* AuPS₂ (Pm), +2% (100) biaxial strain: r²SCAN+D3(BJ) V/N 22.4 Å^3/atom
* Sr₂LuWO₆ (C2/m), [100], [010] shear strain component = +6.75%: HSE12 average DOS within approximately ±0.2 eV of the Fermi level 0.255 states/eV per atom, ΔE vs. the undeformed cell 9.623 meV/atom, shear component of the stress tensor 3.277 GPa
* rock-salt ZnO, -1% uniaxial strain parallel to [111]: DFT-PBEsol (remark: without LO-TO splitting) highest phonon wavenumber at q = 0 (without LO–TO splitting) 241 cm⁻¹ [measured: unstrained ZnO (P63mc): highest zone-centre phonon = 551.7 cm⁻¹ (single crystal, 10 K, inelastic neutron scattering)]
* D019 WCo₃ (P6₃/mmc), -3% (0001) biaxial strain: HSEsol net magnetic moment μ 0.61 μ_B/atom
* Ni₂AuSi (P4/mmm), lattice fixed to that of Ni₂AuGa: SCAN (remark: doubtful) net magnetic moment μ 0.00 μ_B/atom
* Ta₃Pt (Pm3̄n): optB86b-vdW V/N 17.2 Å^3/atom
* MgCdSe₂ (P4̄m2): CAM-B3LYP theoretical E_g 5.00 eV
* ZrZn (Pm3̄m): LDA+SOC enthalpy of formation -0.31 eV/atom
* ScIr₂Ga (Fm3̄m), +2% (110) biaxial strain: DFT-PBEsol (remark: without LO-TO splitting) highest phonon wavenumber at q = 0 (without LO–TO splitting) 287 cm⁻¹
* TiNb₃Cu₂Al₆ (R3m): DFT-PBEsol enthalpy of formation -0.41 eV/atom
* LaZnSi (P6₃/mmc): PBEsol+SOC theoretical E_g 0.00 eV
* Ir₅Pt (Cmmm): DFT-PBEsol V/N 14.2 Å^3/atom
* Ag₂HfBr₆ (P3̄1m): rVV10 C44 3.42 GPa, maximum phonon frequency at Γ (simulation cell) 183.0 cm⁻¹, polycrystalline Poisson's ratio ν (Hill average) 0.357
* PtPdSi4 (P4/mmm): hybrid DFT (HSE06) (remark: without LO-TO splitting) highest phonon wavenumber at q = 0 (without LO–TO splitting) 415 cm⁻¹
* RuAl₂ (Fddd), +1.5% uniaxial strain parallel to [010]: DFT (r2SCAN) softest optical mode frequency at q = 0 (negative if unstable) 133.5 cm⁻¹
* LuScAs₂O₈ (I4̄): DFT-PBEsol directional harmonic mean hole mass ⟨1/m_h*⟩⁻¹ 1.600 m0, Voigt–Reuss–Hill shear modulus 76.93 GPa, Young's modulus E in the Hill approximation 200.4 GPa, maximum phonon frequency at Γ (simulation cell) 786.2 cm⁻¹, alloy formation enthalpy from the I41/a parent compounds LuAsO₄ and ScAsO₄ 7.621 meV/atom, polycrystalline Poisson's ratio ν (Hill average) 0.302